First-principles data

Within PET-OMAD-S (machine-learned potential), InGa2Al2P5 [I-4m2] is found to have a compression modulus of 77 GPa.

ScC₃O₆H₃ [R3m, #160] was studied in DFT (PBEsol), where its volume per atom equals 8.5 Å3/atom.

Ruddlesden-Popper SnBa₂O₄ (ε_biax = -1.6% in the (001) plane) was studied in rigid-ion Morse (force field), where its E_strain equals 5.980 meV per atom and its average in-plane normal stress (+ tensile, − compressive) equals -3.797 GPa.

Within SevenNet-0+D3(BJ) (machine-learned potential), Sc₂KF₇ [Cmmm, #65] is found to have a volume per atom of 14.3 Å3/atom.

W₅Ta₂ [R3̄m, #166] was studied in DFT (PBEsol), where its lowest zone-center optical phonon frequency (negative if imaginary) equals 135.7 cm⁻¹.

ZnSr₂O₂Br₂ [C2/m, #12] (biaxially strained by +1% in the (100) plane, cell otherwise fixed) was studied in DFT-LDA, where its E_strain equals 1.461 meV per atom and its average in-plane normal stress (+ tensile, − compressive) equals 1.120 GPa.

SrCaMn4Ge4 [Cmmm] was studied in r2SCAN meta-GGA (remark: without LO-TO splitting), where its maximum zone-center phonon frequency (no LO-TO splitting) equals 244 cm⁻¹.

KBaSb [F-43m] was studied in PBEsol+D3(BJ) (remark: doubtful), where its m_e* equals 1.53 m_0.

In experiments on TiNiO3 (R-3), the volume is 10.08 Å³/atom (diffraction). ilmenite TiNiO₃ was studied in rigid-ion Morse (force field) (remark: not the ground state), where its volume per atom equals 10.4 Å3/atom.

Within r2SCAN+D4, AgCs₅I₄ [I4/mmm, #139] is found to have a volume per atom of 57.5 Å3/atom.

Within r2SCAN meta-GGA, MoAs2 [C2/m] (at 10 GPa) is found to have a Θ_D (elastic) of 476.0 K.

Within WC, Au₃V₃Nb [P6mm, #183] (remark: not the ground state; doubtful) is found to have an electronic DOS in a window of about ±0.4 eV centered on the Fermi energy of 1.302 states/eV per atom.